Computed values

DFT (PBEsol) run on Sb2SeTe2, two-dimensional crystal, in-plane strain: -3%, biaxial finished: calculated electronic band gap = 0.9 eV
DFT (PBEsol) run on ScInYGaN4 [P2/m], uniaxial strain ∥ [100]: +0.8% finished: calculated electronic band gap = 0.2 eV
LDA+U run on seifertite (SiO2) [Pbcn] finished: calculated electronic band gap = 6.0 eV [lab value: SiO2 (phase not stated): band gap 9.0 eV (indirect)]
GW (G0W0 from PBE) run on Janus SnSSe, (0001) in-plane biaxial strain of +1.6% finished: calculated electronic band gap = 1.1 eV [lab value: SnSSe (alloy, P-3m1): band gap 1.59 eV (nanostructure, diffuse reflectance)]
hybrid DFT (HSE06) run on AlAs [Pa-3] finished: calculated electronic band gap = 1.0 eV [lab value: AlAs (F-43m): band gap 2.2 eV (0 K)]
hybrid DFT (HSE06) run on ilmenite-type MnTiO3 finished: calculated electronic band gap = 3.3 eV
DFT (PBE) run on YAl3O6 [R3] finished: calculated electronic band gap = 5.1 eV
GW (G0W0 from PBE) run on TiSiO4 [Cmmm], +1.6% biaxial strain parallel to (010), zero out-of-plane strain finished: calculated electronic band gap = 2.7 eV
SCAN run on LuTaO4 [P2/c], at the lattice parameters of GdTaO4 finished: calculated electronic band gap = 4.6 eV
PBE+D3 run on InGaAl2O6 [Cm] finished: calculated electronic band gap = 2.9 eV
PBE+rVV10L run on CsCl-type LaHg [Pm-3m] finished: calculated electronic band gap = 0.0 eV
DFT (PBE) run on cubic Cs3Sb, uniaxial strain ∥ [110]: -1% finished: calculated electronic band gap = 0.6 eV [lab value: unstrained Cs3Sb (DO3, Fm-3m): band gap 1.6 eV]
HSE06@PBE run on SnSiO4 [C2], uniaxial strain ∥ [001]: +2% finished: calculated electronic band gap = 4.8 eV
GLLB-SC run on HfSiC2 [R3m] finished: calculated electronic band gap = 2.4 eV
DFT (PBEsol) run on Ti2Ni [Fd-3m], uniaxial strain ∥ [001]: +2.4% finished: calculated electronic band gap = 0.0 eV
r2SCAN+D3(BJ) run on BAlAsSb [R3m] finished: calculated electronic band gap = 0.9 eV
DFT-LDA run on NbP [I41md], (110) in-plane biaxial strain of +1.5% finished: calculated electronic band gap = 0.0 eV [lab value: unstrained NbP (I41md): band gap 0 eV (a metal, no gap)]
DFT (PBEsol) run on ilmenite-type LiTaO3 [R-3] finished: calculated electronic band gap = 4.4 eV [lab value: LiTaO3 (R3c): band gap 4.8 eV]
SCAN run on Cd2SeTe [P3m1] finished: calculated electronic band gap = 0.6 eV
DFT (r2SCAN) run on NbMoCN [P3m1], ordered, space group P3m1, 62% unlike pairs finished: calculated electronic band gap = 0.0 eV
PBE0@PBE run on Sb2S3 [C2/m], (001) in-plane biaxial strain of +1.5% finished: calculated electronic band gap = 1.9 eV [lab value: unstrained Sb2S3 (orthorhombic): band gap 1.7 eV (0 K, approximate)]
revPBE run on InNa3O2 [Pmmm] finished: calculated electronic band gap = 0.0 eV
DFT-LDA run on TiTaSi4 [Amm2], +1.5% biaxial strain in the (001) plane finished: calculated electronic band gap = 0.0 eV
DFT-LDA run on Al5P2As3 [Cm], on the lattice of Ga5P2As3 finished: calculated electronic band gap = 1.3 eV
HSE06@PBE run on LuNbO4 [Cmmm] finished: calculated electronic band gap = 4.3 eV
GW (G0W0 from PBE) run on ZrSSe [P3m1], at the lattice parameters of SnSSe finished: calculated electronic band gap = 1.3 eV [lab value: ZrSSe (P-3m1): band gap 1.46 eV (single crystal, n-type, approximate)]
GFN1-xTB (tight binding) run on GeSi4C7 [P-6], +1.5% [11-20]/[1-100] shear strain finished: calculated electronic band gap = 0.7 eV
PBE0@PBE run on HfSi2N4 [Cc] finished: calculated electronic band gap = 3.8 eV
DFT (PBE) run on cubic perovskite BaSnO3 (remark: doubtful) finished: calculated electronic band gap = 0.3 eV [lab value: band gap 3.1 eV (perovskite)]
PBE+D3(BJ) run on Mo3ReS4Se4 [P-6m2] finished: calculated electronic band gap = 0.0 eV
GLLB-SC run on Pt2TlS3 [P-3m1] finished: calculated electronic band gap = 1.7 eV
GW (G0W0 from LDA) run on AlN, (0001) in-plane biaxial strain of +3% finished: calculated electronic band gap = 5.2 eV [lab value: unstrained AlN (2H, P63mc): band gap 6.2 eV (300 K)]